First-principles data

AgTe3 [Im-3m] (under uniaxial strain of +1.5% in the [111] direction) was studied in DFT (r2SCAN) (remark: doubtful), where its average DOS within approximately ±0.2 eV of the Fermi level equals 0.392 states/eV per atom and its mean Fermi velocity ⟨vF⟩ equals 8.476 10⁵ m/s.

Within DFT (r2SCAN), brannerite-type ZnV2O6 (P = 8 GPa) is found to have an atomic volume of 10.3 Å3/atom. As measured, ZnV2O6 (C2) at ambient pressure has a volume of 11.07 Å³/atom (diffraction).

Within r²SCAN+rVV10, W3MoO12 [P4] is found to have an atomic volume of 13.3 Å3/atom.

WCo6 [I4/mmm] was studied in PET-OMat-S (machine-learned potential) (remark: without LO-TO splitting), where its top zone-centre optical mode equals 245 1/cm.

InTe [P-6m2] was studied in PBE+D3(BJ), where its VRH shear modulus G equals 13.50 GPa, its VRH-averaged elastic modulus E equals 33.99 GPa, its elastic tensor component C11 equals 50.38 GPa, its elastic tensor component C12 equals 17.96 GPa and its elastic tensor component C13 equals 12.11 GPa.

Al3PAsSb [P3m1] was studied in DFT (PBEsol), where its elastic tensor component C33 equals 135.0 GPa, its elastic tensor component C44 equals 31.43 GPa and its hole effective mass mh* harmonically averaged over directions equals 0.245 m0.

Ge2SSe [Pmn21] (+2.4% biaxial strain in the (010) plane) was studied in rev-vdW-DF2, where its longest Se–neighbour distance in the first coordination sphere equals 2.604 Å and its εzz (z normal to the (010) plane) equals -1.065 %.

Within PBE0, alpha-Li3N (+3% (10-10) biaxial strain) is found to have a computed band-gap energy of 2.49 eV. In the lab, unstrained Li3N (hexagonal alpha-Li3N, P6/mmm) shows a band gap of 2.18 eV (single crystal, optical measurement).